Computed values

With HSE06, we obtain for the (010) surface of cobaltite (CoAsS) (16.5 Å film) an electron affinity of 4.48 eV. Calculations on a (110)-oriented film of La$_{3}$AuZn$_{2}$ (about 8 Å thick, with Cu for the outermost Au) with HSE06 yield a calculated band gap of 0.00 eV. Calculations on an antimony atom occupying a bismuth lattice site in trirutile MgBi$_{2}$O$_{6}$ (1 in 8) with GGA-PBEsol yield a substitution energy of -2.14 eV. Calculations on Zr$_{8}$Fe$_{3}$Pt (C222, no. 21) with GGA-PBEsol yield a lattice constant a of 5.603 Å, a lattice constant b of 8.943 Å, a lattice constant c of 8.870 Å, a density of 8.163 g/cm³, a mean distance to the nearest neighbour of 2.669 Å and a mean distance from Fe to its 10 nearest neighbours of 2.718 Å. Calculations on hcp Al with GGA-PBEsol yield a density of states within about 0.4 eV of the Fermi level of 0.444 states/eV per atom. With HSE06, we obtain for Ta substituting for V in wolframite-type InVO4 (P2/c) (1 in 4) a lattice constant a of 4.758 Å, a lattice constant b of 5.686 Å, a lattice constant c of 4.986 Å, a mean distance from the doped site to its 6 nearest neighbours of 1.983 Å and a change in volume per atom of 3.030 %. With GGA-PBEsol, we obtain for MgHg$_{4}$Se$_{2}$S$_{2}$Te (C2, no. 5) a volume of 27.9 Å³ per atom. Calculations on a tellurium atom occupying a selenium lattice site (site 2 of 2) in Y$_{8}$CuSe$_{7}$ (I4/mmm, no. 139) (1 in 14) with HISS yield a density of states within about 0.4 eV of the Fermi level of 0.366 states/eV per atom. Calculations on a neutral scandium vacancy in BaScP (P4/nmm, no. 129) (24-atom cell, from the pure elements) with MACE-MPA-0 (machine-learned potential) yield a formation energy of 1.15 eV. Calculations on TiNi$_{2}$Al$_{5}$(100) surface (I4/mmm, no. 139) (7.8 Å film) with GGA-PBEsol yield a work function of 4.53 eV. Calculations on TlAsF$_{6}$(11$\bar{2}$0) surface (R$\bar{3}$, no. 148) (7.6 Å film) with GGA-PBEsol yield a surface energy of 0.06 J/m². Calculations on a neutral lead vacancy in PbCdSe$_{2}$ (R3m, no. 160) (28-atom cell, from the pure elements) with MACE-MPA-0 (machine-learned potential) (remark: doubtful: it includes the strain energy of another functional's geometry) yield a formation energy of 1.19 eV. With HSE06, we obtain for a neutral oxygen vacancy (site 3 of 3) in Ca$_{3}$MgO$_{4}$ (Pmmm, no. 47) (32-atom cell, from the pure elements) (remark: doubtful: it includes the strain energy of another functional's geometry) a formation energy of 6.63 eV. With mBJ, we obtain for a neutral magnesium vacancy in MgY$_{2}$O$_{4}$ (Imma, no. 74) (28-atom cell) a net spin moment of the cell of 2 μB and a largest spin moment on one atom of 0.488 μB. With DSH, we obtain for a neutral Se vacancy in SnGeSe4 (P-42c) (24-atom cell) a calculated widest gap near the Fermi level of 1.730 eV and a calculated gap between filled and empty levels of 1.730 eV. Calculations on Sc substituting for W in wolframite-type MgWO4 (P2/c) (1 in 4) with TPSS (remark: doubtful: it includes the strain energy of another functional's geometry) yield a substitution energy of 3.31 eV. With SG4, we obtain for LiAgHgSnS$_{3}$Te (P1, no. 1) an energy of mixing from Ag2HgSnS3Te and Li2HgSnS3Te in the Cm structure of -2.238 meV/atom. Calculations on KNaPb$_{2}$Br$_{6}$ (R3, no. 146) with r²SCAN yield a lattice constant a of 7.791 Å and a lattice constant c of 20.59 Å. Calculations on a cobalt atom occupying an indium lattice site in φ-AgIn$_{2}$ (1 in 16) with r²SCAN yield a density of states within about 0.4 eV of the Fermi level of 0.450 states/eV per atom. With GGA-PBEsol, we obtain for a neutral iridium vacancy (site 1 of 3) in FeIr$_{7}$ (Fm$\bar{3}$m, no. 225) (32-atom cell) a mean outward shift of the defect site's first shell of neighbours of -0.022 Å and a largest shift of a host atom of 0.048 Å. Calculations on BaB$_{2}$GeO$_{6}$ (R$\bar{3}$, no. 148) with r2SCAN+D3(BJ) yield a static dielectric constant of 9.6. Calculations on PbGeSi$_{14}$C$_{4}$ (P1, no. 1) with MS1 (remark: doubtful: it includes the strain energy of another functional's geometry) yield an energy of mixing from GeSi7C2 and PbSi7C2 in the Cm structure of 0.446 meV/atom. When In2O3 (R-3c) is measured, the volume is 12.61 Å³/atom (diffraction). With SevenNet-l3i5 (machine-learned potential), we obtain for rhombohedral In$_{2}$O$_{3}$ a volume of 13.3 Å³ per atom. With r2SCAN+SOC, we obtain for Ag6InAl (R-3) a density of states within about 0.2 eV of the Fermi level of 0.232 states/eV per atom. With WC, we obtain for Au$_{5}$Zn$_{4}$Al (P4/mmm, no. 123) a calculated band gap of 0.00 eV. Calculations on Mn$_{6}$Co$_{5}$Ni(001) surface (Immm, no. 71) (6.0 Å film) with GGA-PBEsol yield a work function of 4.77 eV. Calculations on a manganese atom occupying an indium lattice site in wurtzite InN (P6$_{3}$mc, no. 186) (6.25% Mn) with r²SCAN yield a lattice constant a of 3.531 Å, a lattice constant c of 5.703 Å, a mean distance from the doped site to its 4 nearest neighbours of 1.992 Å and a change in volume per atom of -1.599 %. With r²SCAN, we obtain for a neutral Cu vacancy in CuS2 (R-3m) (24-atom cell) a density of states within about 0.4 eV of the Fermi level of 0.409 states/eV per atom. Calculations on PdZn$_{5}$(010) surface (Cmmm, no. 65) (11.5 Å film) with GGA-PBEsol yield a work function of 4.49 eV. Calculations on a rhodium atom occupying a tin lattice site in atokite (Pd$_{3}$Sn) (1 in 8) with SCAN+rVV10 (remark: doubtful: the moment doesn't fit the electron count, so bands are partly filled on this k-mesh) yield a net spin moment of the cell of 0.508 μB and a largest spin moment on one atom of 0.257 μB. With mBEEF, we obtain for a nitrogen atom occupying a carbon lattice site (site 2 of 7) in TaSi$_{6}$C$_{7}$ (R3m, no. 160) (14.3% N) a density of states within about 0.4 eV of the Fermi level of 0.157 states/eV per atom. With r²SCAN, we obtain for a neutral silicon antisite on the nickel site in La$_{2}$NiCuSi$_{4}$ (Amm2, no. 38) (32-atom cell) a density of states within about 0.4 eV of the Fermi level of 0.283 states/eV per atom.